Mn1 O6 Sr2 W1 (space group P2₁/c, monoclinic) | r²SCAN | maximum on-site magnetic moment 4.12 μ_B | net magnetization 0.00 T | energy of the lowest non-ferromagnetic order relative to the ferromagnetic state -21 meV per magnetic atom; vs measured: ordered moment = 4.54 μB (for Mn, 2.4 K, neutron powder diffraction)
Ni1 Pd1 Sb2 Tb1 (space group P4/nmm, tetragonal) | the learned potential PET-OMat, at its own relaxed structure and not DFT's | V0 (MLIP-relaxed structure) 20.68 Å^3/atom | MLIP formation energy (MLIP-relaxed structures) -0.670 eV atom⁻¹ | MLIP energy above competing phases (MLIP-relaxed structures) 102 meV atom⁻¹
In1 Mo2 Nb1 S6 (space group P6̄2m, hexagonal) | r²SCAN+rVV10 | formation energy per atom -1.00 eV atom⁻¹
Pt1 Sb2 Y6 (space group P6̄2m, hexagonal) | r²SCAN | ρ_calc 6.50 g/cc | E_coh 4.93 eV atom⁻¹ | DOS(EF) 0.575 per eV per atom
K6 Mn6 Ni5 O23 (space group P1, triclinic) | r²SCAN+U (remark: the magnetic order is undecided) | net magnetic moment μ 0.35 Bohr magnetons per atom
Al1 Li3 P2 (space group Ibam, orthorhombic) | LAK | theoretical bandgap energy 2.55 eV; vs measured: Al1 Li3 P2 (orthorhombic, Cmce): band gap = 2.75 eV (approximate value)
NaMoNF3 (space group Cc) | a study of an altermagnet's splitting in HSE06 (with r²SCAN's k-mesh correction) | average altermagnetic spin splitting (HSE06) 0.014 eV
Cl4 Cs2 F2 Te1 (space group I4/mmm, tetragonal) | r²SCAN+rVV10 | mean atomic volume 28.9 Å^3/atom
Ba4 Co1 O1 S4 (space group P4/nmm, tetragonal) | r²SCAN | ρ_calc 4.54 g/cc | E_hull (compound itself excluded from the hull) 111 meV atom⁻¹ | E_coh 4.83 eV atom⁻¹
NiFe2O4 (space group Pmma) | r²SCAN | maximum on-site magnetic moment 3.73 μ_B | net magnetization 0.00 T | energy of the lowest non-ferromagnetic order relative to the ferromagnetic state -266 meV per magnetic atom; vs measured: NiFe2O4 (inverse spinel, Fd-3m): ordered moment = 4.86 μB (for Fe, tetrahedral A site, neutron diffraction); NiFe2O4 (spinel, Fd-3m): saturation magnetisation = 0.34 T (298 K)
Co3 Ni2 Rh1 (space group P6̄2m, hexagonal) | r²SCAN | theoretical bandgap energy 0.00 eV
Cl3 Cu2 Rb1 (space group Cmcm, orthorhombic) | r²SCAN+rVV10 | mean atomic volume 23.6 Å^3/atom
Hf1 O6 Sr2 Zr1 (space group P2₁/c, monoclinic) | HSE | net magnetic moment μ 0.00 Bohr magnetons per atom
CrWSi4N8 (space group P-6m2) | r²SCAN+rVV10 | net magnetic moment μ 0.00 Bohr magnetons per atom
Gd1 N1 O2 Th1 (space group P3m1, trigonal) | r²SCAN+rVV10 | net magnetic moment μ 0.00 Bohr magnetons per atom
Li1 O6 Rh1 Si2 (space group C2/c, monoclinic) | r²SCAN+rVV10 | formation energy per atom -2.41 eV atom⁻¹
Ba2 Bi1 Ni1 O6 (space group R3̄m, rhombohedral) | r²SCAN+U | mean atomic volume 14.8 Å^3/atom
Cs2KCoF6 (space group Fm-3m) | r²SCAN+U | ρ_calc 4.35 g/cc | E_hull (compound itself excluded from the hull) -45 meV atom⁻¹
Cl2 Se1 Sr2 (space group P3̄m1, trigonal) | GGA-PBE | ρ_calc 3.36 g/cc | E_hull (compound itself excluded from the hull) 24 meV atom⁻¹ | E_coh 4.07 eV atom⁻¹
Ag1 F6 U1 (space group Ia3̄, cubic) | r²SCAN+U (remark: the magnetic order is undecided) | net magnetic moment μ 0.12 Bohr magnetons per atom
BiTeBr (bismuth tellurobromide) (space group P3m1, trigonal) | HSE | theoretical bandgap energy 1.73 eV; vs measured: optical gap = 0.55 eV (E parallel to c)
Cs1 Cu1 Se3 U1 (space group Cmcm, orthorhombic) | r²SCAN+rVV10 (remark: the magnetic order is undecided) | maximum on-site magnetic moment 2.01 μ_B | net magnetization 0.13 T | energy of the lowest non-ferromagnetic order relative to the ferromagnetic state 0.0 meV per magnetic atom
Na2MnO4 (space group Fd-3m) | r²SCAN+U | formation energy per atom -1.57 eV atom⁻¹; vs measured: Na2MnO4 (phase not stated): formation enthalpy = -274 kcal/mol
As2 Be1 (space group C2/c, monoclinic) | diffusion Monte Carlo on cohesion (with LDA's fixed nodes, against r²SCAN+rVV10) | change in cohesive energy on going from DFT to diffusion QMC -0.27 eV atom⁻¹